First-principles data

HSE run on double perovskite La2CoPtO6, (010) surface plane, 8.7 Å film finished: largest spin moment on one atom = 2.941 μB
GGA-PBEsol run on Hf2TiVN4 in R-3m, O_{N} defect (next to 3 Hf and 3 V), 6.25% O (remark: doubtful) finished: largest spin moment on one atom = 1.002 μB
HLE16 run on copper(II) metasilicate (CuSiO3) in Pmma (remark: not the ground state) finished: largest spin moment on one atom = 0.544 μB
HSE run on Ca2RhF8 in C2/m finished: largest spin moment on one atom = 0.652 μB
PBEsol+U run on V2AgO6 in P-1, (110) surface plane, 9.9 Å film finished: largest spin moment on one atom = 0.416 μB
TPSSh run on zinc tin antimonide (ZnSnSb2) in I-42d, Pb_{Zn} defect, 1 in 10 finished: largest spin moment on one atom = 0.000 μB
r²SCAN run on V2FePt3 in Cmmm, (010) surface plane, 11.3 Å film (remark: not the ground state) finished: largest spin moment on one atom = 3.076 μB
HSE run on HfZr2Cr2N5 in C2/m, (001) surface plane, 9.8 Å film (remark: doubtful: the result may have an error that comes from the set-up or the analysis) finished: largest spin moment on one atom = 2.872 μB
GGA-PBEsol run on Hf2VAuC in P4/mmm (remark: doubtful: two programs disagree under PBEsol) finished: largest spin moment on one atom = 0.891 μB
PBEsol+SOC run on Sr2CrNbO6 in Fm-3m (remark: not the ground state) finished: largest spin moment on one atom = 2.625 μB, largest orbital moment on one atom, in size = 0.036 μB
HSE run on CrTiHfN3 in P3m1, (11-20) surface plane, 7.7 Å film (remark: not the ground state) finished: largest spin moment on one atom = 2.891 μB
DFT-LDA run on Mn2Ga2S5 in P-3m1 (remark: not the ground state; doubtful: the moment doesn't fit the electron count, so bands are partly filled on this k-mesh) finished: largest spin moment on one atom = 4.598 μB
WC run on RbMgCrBr6, (11-20) film, about 10 Å thick, with I for the outermost Br finished: largest spin moment on one atom = 2.876 μB
GGA-PBEsol run on Fe3Sn in Pm-3m finished: largest spin moment on one atom = 2.368 μB; vs measured: Fe3Sn (P63/mmc): ordered moment = 2.27 μB (single crystal, for Fe, 2 K, SQUID saturation magnetisation per Fe)
rVV10 run on ErSCl in Pmmn, sheet, 2 layers (remark: doubtful: the run may have ended in a false, metastable or unconverged electronic or spin state) finished: largest spin moment on one atom = 2.816 μB
r²SCAN run on barium zirconium oxide (BaZrO3) in I4/mcm, C_{O} defect (6-fold site), 1 in 24 (remark: doubtful) finished: largest spin moment on one atom = 1.168 μB